DFT results

crystal, space group, system, theory, calculated bandgap [eV], experimental value
ferroelectric LiNbO3, R3c, -, HSE06@PBE, 5.5, band gap = 4.0 eV (trigonal)
SnCN2H5I2Br, "Pm, No. 6", -, HSE06@PBE, 0.9, -
In3PAs2, Imm2, "(100) surface, 4.3 Å film", HSE06, 2.3, "bulk In3PAs2 (alloy, F-43m): band gap = 0.7 eV (0 K, transmission edge and photoluminescence)"
HfO2 (hafnium(IV) oxide), "P42/nmc, No. 137", "(1 0 0) surface, 21.6 Å thick film", PW91, 3.8, bulk HfO2 (phase not stated): band gap = 5.6 eV
ScAuGe, "P4/nmm, No. 129", "(1 0 0) surface, 4.8 Å thick film", PBEsol, 0.0, -
RuO2 (ruthenia), "P42/mnm, No. 136", "(0 0 1) surface, 4.6 Å thick film", PBEsol, 0.0, "bulk RuO2 (rutile, P42/mnm): band gap = 0 eV (metallic, no gap)"
Na2ZnGeO4, "C2/m, No. 12", "(0 1 0) surface, 6.1 Å thick film", HSE06@PBE, 4.1, -
β-Y2Si2O7, C2/m, -, PBE, 4.9, -